First-principles data

Q: What does vdW-DF give for ScCuAsCl (space group R3m, No. 160)?
A: The net magnetic moment μ is 0.00 Bohr magnetons per atom.

Task: estimate the LDA result for ordered CrP0.5As0.5 (space group Pmn21, No. 31) (under uniaxial strain of +3% in the [010] direction, other dimensions fixed).
Answer: net magnetic moment μ 0.45 Bohr magnetons per atom

Q: What does r2SCAN give for Ni4S5F3 (space group Imm2, No. 44) (remark: doubtful)?
A: The net magnetic moment μ is 0.25 Bohr magnetons per atom.

Q: What does PBE give for Ti2WHfO8 (space group Cmm2, No. 35)?
A: The net magnetic moment μ is 0.16 Bohr magnetons per atom.

Q: What does PBE give for Pr3ZnC (space group Pm-3m)?
A: The net magnetic moment μ is 1.42 Bohr magnetons per atom.

Task: estimate the optB88-vdW result for V3HfN4 (space group P4/mmm, No. 123) (same cell size and shape as HfTi3N4) (remark: doubtful).
Answer: net magnetic moment μ 0.17 Bohr magnetons per atom

Q: What does PBE give for RuIr4Co3 (space group P2)?
A: The net magnetic moment μ is 0.59 Bohr magnetons per atom.

Q: What does PBEsol give for MgVPCl (space group P4/mmm)?
A: The net magnetic moment μ is 0.00 Bohr magnetons per atom.

Q: What does PBEsol give for Zr2Fe3Ge (space group P63/mmc) (spins alternating (0001) planes)?
A: The net magnetic moment μ is 0.00 Bohr magnetons per atom.

Q: What does LDA (VWN) give for MnNi4 (space group R-3m)?
A: The net magnetic moment μ is 0.30 Bohr magnetons per atom.
When Ni0.8Mn0.2 (alloy) is measured, the saturation moment per atom is 0.43 μB (96 K, at elevated temperature, not extrapolated to 0 K, magnetization).

Q: What does WC give for CrPdO2 (space group C2/m, No. 12)?
A: The net magnetic moment μ is 0.00 Bohr magnetons per atom.

Task: estimate the PBE result for CsCl-type CoSi (space group Pm-3m).
Answer: net magnetic moment μ 0.30 Bohr magnetons per atom

Q: What does PBEsol give for FeNi (space group Fd-3m, No. 227)?
A: The net magnetic moment μ is 1.61 Bohr magnetons per atom.
In experiments on Fe0.5Ni0.5 (alloy, Fm-3m), the saturation moment per atom is 1.69 μB (experimental value quoted from Swartzendruber et al.).

Task: estimate the PBE+U result for LiPbVF6 (space group P-31c).
Answer: net magnetic moment μ 0.22 Bohr magnetons per atom

Task: estimate the PBE+U result for K2Fe3O4 (space group C2/c).
Answer: net magnetic moment μ 0.00 Bohr magnetons per atom

Q: What does LDA give for CrNbWN3 (space group R32, No. 155)?
A: The net magnetic moment μ is 0.13 Bohr magnetons per atom.

Task: estimate the PBEsol result for ZnCo2O3 (space group C2/m, No. 12) ((010)-layered antiferromagnetic order).
Answer: net magnetic moment μ 0.00 Bohr magnetons per atom

Q: What does PBEsol give for MgHgPtGd (space group F-43m, No. 216) (under 1.5 GPa)?
A: The net magnetic moment μ is 1.78 Bohr magnetons per atom.

Q: What does PBE give for NbIr2RuO8 (space group Cmm2, No. 35)?
A: The net magnetic moment μ is 0.05 Bohr magnetons per atom.

Task: estimate the r2SCAN result for ReWS3Se (space group P3m1, No. 156).
Answer: net magnetic moment μ 0.14 Bohr magnetons per atom

Q: What does PBE give for MnNa2Cl4 (space group Pbam, No. 55) (under uniaxial strain of +3% in the [001] direction, other dimensions fixed)?
A: The net magnetic moment μ is 0.71 Bohr magnetons per atom.

Q: What does PBE+U give for EuB2ZrO6 (space group R-3c, No. 167)?
A: The net magnetic moment μ is 0.70 Bohr magnetons per atom.

Task: estimate the SCAN result for Fe3Pd3CoMn (space group Pmm2, No. 25).
Answer: net magnetic moment μ 1.99 Bohr magnetons per atom

Task: estimate the PBE result for AlCuRbN2 (space group P-4m2, No. 115) ((001) biaxial strain, ε = -1%).
Answer: net magnetic moment μ 0.13 Bohr magnetons per atom